{"formula": "Hf2TiPd4Bi4", "sg": "Pm", "xc": "PET-OMAD-S (machine-learned potential)", "atomic volume [A^3/atom]": 21.3}
{"formula": "Ca3Mg3In2Ga", "sg": "P-62m", "xc": "DFT-LDA", "calculated band gap Eg [eV]": 0.00}
{"formula": "NbVBr6", "sg": "Fm-3m", "case": "external pressure of 2 GPa", "xc": "GGA-PBEsol", "mean density of states in a window of roughly ±0.2 eV centred on EF [states/eV per atom]": 0.633, "spin polarisation near the Fermi level [%]": -23.24, "maximum local spin moment [μB]": 2.182}
{"formula": "ordered BaSi0.5Ge0.5Te3", "sg": "P1", "xc": "GGA-PBEsol", "calculated band gap Eg [eV]": 0.37}
{"formula": "ScZr2NbC4", "sg": "P2/m", "xc": "PBEsol+DMFT", "largest local d moment surviving at long times in the paramagnet [μB]": 0.000, "max. instantaneous d moment [μB]": 1.633, "QP mass enhancement": 1.009}
{"formula": "C10H9BrClNO2", "sg": "P21", "xc": "HSE06+D3", "atomic volume [A^3/atom]": 10.8, "experimental value": "volume 10.69 Å³/atom (110 K, diffraction)"}
{"formula": "CdSnSTe", "sg": "P4/mmm", "xc": "PET-MAD-S 1.6 (machine-learned potential)", "remark": "without LO-TO splitting", "top zone-centre optical mode [1/cm]": 163}
{"formula": "TiBi2FeO6", "sg": "R-3", "xc": "r²SCAN", "atomic volume [A^3/atom]": 12.4}
{"formula": "MgTaRh2", "sg": "P4/mmm", "xc": "SevenNet-0 (machine-learned potential)", "remark": "doubtful: it relaxed to a cell whose proportions differ from the given one's by over 8%", "frequency of the lowest Γ-point optical mode (negative values denote imaginary frequencies) [1/cm]": 63.50}
{"formula": "Co2AgCu2", "sg": "R-3m", "xc": "SevenNet-0 (machine-learned potential)", "formation energy from the elements [eV per atom]": 0.26}
{"formula": "AgCd2AlS4", "sg": "I-42m", "xc": "HSE", "a-axis length [Å]": 8.241, "b [Å]": 8.241, "unit cell dimension c [Å]": 11.03, "crystal density [g cm⁻³]": 4.326, "mean distance to the closest neighbouring atom [Å]": 2.372}
{"formula": "UCu2P2", "sg": "P-3m1", "case": "+2.25% biaxial strain in the (10-10) plane", "xc": "HISS", "calculated band gap Eg [eV]": 0.00}
{"formula": "Fe6BSi2", "sg": "P-62m", "xc": "r²SCAN", "mean density of states in a window of roughly ±0.2 eV centred on EF [states/eV per atom]": 0.378, "spin polarisation near the Fermi level [%]": -50.90, "maximum local spin moment [μB]": 2.495}
{"formula": "Co5Si", "sg": "Cmmm", "case": "using the Co5Ge cell parameters", "xc": "PBEsol+DMFT", "calculated band gap Eg [eV]": 0.00}
{"formula": "Y4SiPTeSe", "sg": "Imma", "case": "C2/m chemical order, 50% hetero-pairs", "xc": "DFT-LDA", "mean density of states in a window of roughly ±0.4 eV centred on EF [states/eV per atom]": 0.292}
{"formula": "TaAsP", "sg": "P2/c", "case": "+0.8% axial strain in the [010] direction", "xc": "GGA-PBEsol", "atomic volume [A^3/atom]": 16.7}
{"formula": "Y2CdS4", "sg": "Fd-3m", "case": "using the Sc2CdS4 cell parameters", "xc": "revTPSS", "directionally averaged hole effective mass (harmonic mean) [mₑ]": 0.480}
{"formula": "SrAu2Ga2", "sg": "P4/nmm", "xc": "HSE", "mean density of states in a window of roughly ±0.2 eV centred on EF [states/eV per atom]": 0.374}
{"formula": "Nb2Co", "sg": "P-3m1", "xc": "WC", "mean density of states in a window of roughly ±0.2 eV centred on EF [states/eV per atom]": 0.877, "spin polarisation near the Fermi level [%]": 33.78, "maximum local spin moment [μB]": 0.987, "magnetocrystalline anisotropy energy (positive for an easy axis) [meV/atom]": 0.021, "E_MCA/V (easy axis positive) [MJ/m³]": 0.227, "orbital moment of the most magnetic element [μB]": 0.058}
{"formula": "Zr2MoGe2", "sg": "P4/mbm", "xc": "AM05", "atomic volume [A^3/atom]": 17.4}
{"formula": "Ni3O", "sg": "P6322", "xc": "r²SCAN", "magnetization M [Bohr magnetons per atom]": 0.72}
{"formula": "Cu4Ag", "sg": "I4/m", "xc": "r²SCAN", "mean density of states in a window of roughly ±0.2 eV centred on EF [states/eV per atom]": 0.286}
{"formula": "Y4Sb3Te", "sg": "Pmm2", "xc": "PET-OMAD-S (machine-learned potential)", "atomic volume [A^3/atom]": 29.4}
{"formula": "RuPtPdCu", "sg": "F-43m", "xc": "DFT-LDA", "magnetization M [Bohr magnetons per atom]": 0.42}
{"formula": "ZrCd2", "sg": "I41/amd", "xc": "r²SCAN", "mean density of states in a window of roughly ±0.4 eV centred on EF [states/eV per atom]": 0.853}
{"formula": "TiSn3S7Te", "sg": "P3m1", "case": "+2.4% axial strain in the [11-20] direction", "xc": "r2SCAN+rVV10", "a-axis length [Å]": 3.654, "unit cell dimension c [Å]": 24.01, "crystal density [g cm⁻³]": 4.453, "mean distance to the closest neighbouring atom [Å]": 2.561, "shortest Te–neighbor distance in the first coordination shell [Å]": 2.900, "distance from Te to its farthest first-shell neighbor [Å]": 2.901}
{"formula": "ordered Sr0.75Ca0.25S", "sg": "P4/mmm", "xc": "mBEEF", "remark": "doubtful", "CBM effective mass [mₑ]": 0.45}
{"formula": "Cd2MgS3", "sg": "I4/mmm", "xc": "SevenNet-l3i5 (machine-learned potential)", "formation energy from the elements [eV per atom]": -0.79}
{"formula": "Sb8Se9", "sg": "R-3m", "xc": "rev-vdW-DF2", "calculated band gap Eg [eV]": 0.00}
{"formula": "Ar", "sg": "P63/mmc", "case": "external pressure of 8 GPa", "xc": "HSE06+D3", "atomic volume [A^3/atom]": 23.7}
{"formula": "Cd5ZnSSe5", "sg": "P3m1", "xc": "SevenNet-0 (machine-learned potential)", "bulk modulus B [GPa]": 46}
{"formula": "ZrNi2Sb2", "sg": "I4/mmm", "xc": "GGA-PBEsol", "frequency of the lowest Γ-point optical mode (negative values denote imaginary frequencies) [1/cm]": 82.13, "spectral reflectance at 589 nm [%]": 50.89, "RI at 589 nm": 3.043, "extinction coefficient k at 589 nm": 2.905, "RI at 193 nm": 1.635, "extinction coefficient k at 193 nm": 2.391}